DFT results

* ScAg2Mg (Fm-3m, no. 225): DFT (PBE) D(E) averaged from about 0.2 eV below to about 0.2 eV above E_F 0.731 states/eV per atom, average Fermi velocity 4.869 10⁵ m/s
* Ba2TiSnO6 (P4/mmm, no. 123), at a pressure of 3 GPa: DFT (PBE) (remark: doubtful) electron effective mass m* 0.69 m_0
* ordered W0.5Mo0.5Se2 (P-3m1, no. 164), +3% (0001) biaxial strain: PET-OMAD-S+D3(BJ) (machine-learned potential) volume 20 Å³ per atom
* SiO2 (Ima2, no. 46), +1% [100] uniaxial strain: PET-OMAD-S (machine-learned potential) volume 18 Å³ per atom; vs experiment: unstrained SiO2 (P3221): volume 12.57 Å³/atom (diffraction)
* Au2GaSb (Pmn2_1, no. 31), cell parameters taken from Pt2GaSb: DFT (PBEsol) mean nearest-neighbour distance 2.644 Å, mean first-shell distance ⟨R⟩ for the Au site 2.788 Å
* AgGeAs (P4_2/mmc, no. 131): PET-OMAD-S (machine-learned potential) minimum optical phonon frequency ω_min at the Γ point (imaginary modes negative) -62.25 cm^-1
* TaSbV2O10 (P4), -1.6% biaxial strain in the (001) plane: DFT (PBEsol) orientationally averaged effective hole mass (harmonic average) 2.238 m_0, energy difference ΔE with respect to the unstrained lattice 3.369 meV atom⁻¹, half-trace of the in-plane stress tensor (compression negative) -2.286 GPa
* AlCu (R-3m, no. 166), +1.5% [0001] uniaxial strain: DFT (PBE) volume 14 Å³ per atom; vs experiment: unstrained AlCu (C2/m): volume 14.03 Å³/atom (diffraction)
* diamond cubic Sn: r²SCAN+SOC D(E) averaged from about 0.2 eV below to about 0.2 eV above E_F 0.041 states/eV per atom
* ordered Cd0.5Hg0.5S0.5Se0.5 (P3m1, no. 156): Stillinger-Weber (force field) volume 26 Å³ per atom
* rutile TiO2 (P42/mnm), +3% biaxial strain in the (110) plane, other dimensions held: TPSS calculated direct band gap 2.075 eV; vs experiment: unstrained TiO2 (rutile, P42/mnm): smallest direct gap 3.2 eV
* GeBiInTe4, sheet, -0.5% biaxial strain in its plane: DFT (PBE) electron effective mass m* 0.24 m_0
* hcp Pt (P6_3/mmc, no. 194), +1.5% (0001) biaxial strain: DFT (PBEsol) D(E) averaged from about 0.2 eV below to about 0.2 eV above E_F 2.097 states/eV per atom, average Fermi velocity 3.362 10⁵ m/s, energy difference ΔE with respect to the unstrained lattice 9.816 meV atom⁻¹, half-trace of the in-plane stress tensor (compression negative) 5.862 GPa
* Co2NiPt (I4/mmm, no. 139): DFT (PBEsol) magnetic moment 1.1 μB/atom
* ordered AlP0.5As0.5 (P3m1, no. 156), +1.2% (0001) biaxial strain: DFT (PBE) (remark: without LO-TO splitting) ω_max(Γ) 399 cm^-1
* KNbS3 (R3m, no. 160): DFT (PBE) elastic constant C44 2.32 GPa
* BaSr2Mn2O5 (Immm, no. 71): PBE+U E_form -2.5 eV per atom
* Te2MoO9 (Cmmm): DFT (PBE) E_form -1.1 eV per atom
* InTe, sheet: GLLB-SC electron effective mass m* 0.41 m_0
* rock-salt SnS (Fm-3m, no. 225): DFT (PBE) volume 25 Å³ per atom; vs experiment: volume 24.39 Å³/atom (diffraction)
* ordered AlSe0.75S0.25 (P3m1, no. 156), -1.5% (0001) biaxial strain: PBE+D3(BJ) minimum optical phonon frequency ω_min at the Γ point (imaginary modes negative) 22.85 cm^-1
* Zr4C3N (R-3m): vdW-DF2 D(E) averaged from about 0.2 eV below to about 0.2 eV above E_F 0.173 states/eV per atom
* TiTaAl2 (C2/m, no. 12), +0.75% [010] uniaxial strain: DFT (LDA) D(E) averaged from about 0.4 eV below to about 0.4 eV above E_F 0.620 states/eV per atom
* CdSnSb2 (I-42d), -1.5% biaxial strain in the (001) plane: PET-MAD-S 1.6 (machine-learned potential) volume 34 Å³ per atom